{"compound": "SbVS4", "space_group": "No. 156", "system": "-3% (0001) biaxial strain", "method": "DFT (LDA)", "net magnetic moment [μB per atom]": 0.09}
{"compound": "VSeTe", "space_group": "P3m1", "method": "DFT (LDA)", "net magnetic moment [μB per atom]": 0.22}
{"compound": "L12 Fe3Pt", "space_group": "No. 221", "experiment": "saturation moment per atom = 2.2 μB (Cu3Au (L1_2) type, ordered, extrapolated to 0 K, magnetization)", "method": "DFT (r2SCAN)", "net magnetic moment [μB per atom]": 2.29}
{"compound": "VAg3", "space_group": "No. 221", "method": "PW91", "net magnetic moment [μB per atom]": 0.87}
{"compound": "barium cobalt tantalate (Ba3CoTa2O9)", "space_group": "No. 12", "experiment": "Ba3CoTa2O9 (hexagonal (trigonal) triple perovskite, P-3m1): saturation moment per atom = 0.1033 μB (powder, 2.1 K, magnetisation isotherm)", "method": "DFT (r2SCAN)", "net magnetic moment [μB per atom]": 0.20}
{"compound": "sodium manganese dioxide (NaMnO2)", "space_group": "No. 2", "system": "-2.4% (001) biaxial strain", "method": "PBE+U", "net magnetic moment [μB per atom]": 0.00}
{"compound": "MgCo5O6", "space_group": "No. 156", "system": "P = 8 GPa", "method": "vdW-DF-C09", "net magnetic moment [μB per atom]": 1.14}
{"compound": "ilmenite-type manganese titanate", "system": "-4.5% (0001) biaxial strain", "method": "DFT-PBEsol", "net magnetic moment [μB per atom]": 0.00}
{"compound": "Hf3TaFe8", "space_group": "No. 156", "method": "WC", "net magnetic moment [μB per atom]": 0.94}
{"compound": "BaSrCrBiSe6", "space_group": "No. 216", "method": "SCAN", "net magnetic moment [μB per atom]": 0.31}
{"compound": "Ni2SiAl", "space_group": "No. 123", "system": "at the lattice parameters of Ni2GaAl", "method": "DFT (r2SCAN)", "net magnetic moment [μB per atom]": 0.00}
{"compound": "VTaO4", "space_group": "P-4m2", "system": "on the lattice of ScTaO4", "method": "DFT (r2SCAN)", "net magnetic moment [μB per atom]": 0.33}
{"compound": "Mn3Fe5", "space_group": "No. 229", "method": "DFT-PBE", "net magnetic moment [μB per atom]": 1.72}
{"compound": "MnSnTi2O6", "space_group": "R3", "method": "DFT-PBE", "net magnetic moment [μB per atom]": 0.50}
{"compound": "MgCd2Mn3Te6", "space_group": "P4/mmm", "system": "at 2 GPa", "method": "DFT (LDA)", "net magnetic moment [μB per atom]": 1.13}
{"compound": "Zr4Cr3N7", "space_group": "No. 12", "method": "r²SCAN+rVV10", "net magnetic moment [μB per atom]": 0.57}
{"compound": "Pt3Fe2Ni5", "space_group": "No. 123", "method": "WC", "net magnetic moment [μB per atom]": 0.94}
{"compound": "CoBC", "space_group": "P-6m2", "method": "DFT (r2SCAN)", "net magnetic moment [μB per atom]": 0.63}
{"compound": "TiWNi4", "space_group": "No. 216", "method": "DFT-PBE", "net magnetic moment [μB per atom]": 0.31}
{"compound": "CaMnPb", "space_group": "P4/nmm", "system": "on the lattice of CaMnSn", "method": "DFT-PBEsol", "net magnetic moment [μB per atom]": 1.26}
{"compound": "iron antimonate (FeSbO4)", "space_group": "No. 22", "system": "+0.8% (100) biaxial strain", "method": "DFT (r2SCAN)", "net magnetic moment [μB per atom]": 0.00}
{"compound": "Fe5Co2PdNi2", "space_group": "No. 123", "system": "uniaxially strained by +1.5% along [001]", "method": "DFT-PBE", "net magnetic moment [μB per atom]": 1.89}
{"compound": "NiWO4", "space_group": "P2/c", "system": "-0.75% biaxial strain in the (001) plane", "method": "PW91", "net magnetic moment [μB per atom]": 0.33}
{"compound": "Fe3NiB4", "space_group": "No. 8", "method": "r²SCAN+rVV10", "net magnetic moment [μB per atom]": 0.61}